First-principles data

Within r2SCAN+SOC, the (110) facet of Al2 Si1 Te1 (I-42d, #122) (t_film = 18.9 Å) is found to have a CBM depth below vacuum of 4.30 eV.
Se substituting for O (site 1 of 14) in La2Si2O7 (P1) (1 in 28) was studied in r²SCAN (remark: doubtful: the cell isn't fully relaxed), where its ΔE_sub equals 4.35 eV.
Substitutional niobium on the aluminum site (NbAl) (next to 8 Al and 4 Ti) in r-TiAl2 (1 of 16 replaced) was studied in r²SCAN, where its ΔE_sub equals 0.73 eV.
Within LDA, Y2Ru2O7 (Fd-3m) is found to have an electronic DOS in a window of about ±0.4 eV centered on the Fermi energy of 0.709 states/eV per atom, a spin polarisation near the Fermi level of -5.34 % and a maximum atom-resolved spin moment of 0.108 μB. Measurements on it find an ordered moment of 1.36 μB (for Ru, roughly, by neutron scattering).